First-principles data

crystal; space group; case; experimental value; theory; remark; atomic volume [Å^3/atom]
TaWS₂Se₂; P3m1; +2% biaxial strain in the (0001) plane; -; HSE06+D3(BJ); -; 19.3
C40 VSi2; P6222; +1.2% uniaxial strain along [11-20]; unstrained VSi2 (P6422): volume 12.82 Å³/atom (diffraction); DFT-r2SCAN; -; 12.6
ordered Ge₀.₇₅Si₀.₂₅; P-4m2; -; -; GFN1-xTB (tight binding); -; 23.7
SrMgZn₂Al₂; P-3m1; -; -; GAM; doubtful: it relaxed to a cell whose proportions differ from the given one's by over 8%; 21.0
Cs2TiBr4Cl2; I4/mmm; -; -; PET-OMAD-S+D3(BJ) (machine-learned potential); -; 29.2
chalcopyrite AgGaTe₂; -; -; volume 29.51 Å³/atom (diffraction); PET-OMAD-S+D3(BJ) (machine-learned potential); -; 28.9
ScSb3Se4Te2; Pm; -; -; rVV10; -; 29.4
Sc2InN; R-3m; -; -; DFT-r2SCAN; -; 17.1